Computed values

We ran MACE-MPA-0 (machine-learned potential) on trigonal YLiSeTe (P3m1) (remark: without LO-TO splitting) and found that its maximum zone-center phonon frequency (no LO-TO splitting) is 291 cm^-1.
When LaYO3 (R-3c) is calculated with PBEsol (remark: without LO-TO splitting), the maximum zone-center phonon frequency (no LO-TO splitting) is 630 cm^-1.
We ran PBE on cubic InLi₂La (Fm-3m) (at a pressure of 1 GPa) (remark: without LO-TO splitting) and found that its maximum zone-center phonon frequency (no LO-TO splitting) is 306 cm^-1.
We ran PBE+U on ZrO2 (P42/nmc) (remark: without LO-TO splitting) and found that its maximum zone-center phonon frequency (no LO-TO splitting) is 627 cm^-1. As measured, ZrO2 (P42/nmc) has a highest zone-centre phonon of 648 cm⁻¹ (tetragonal, powder, Raman spectroscopy).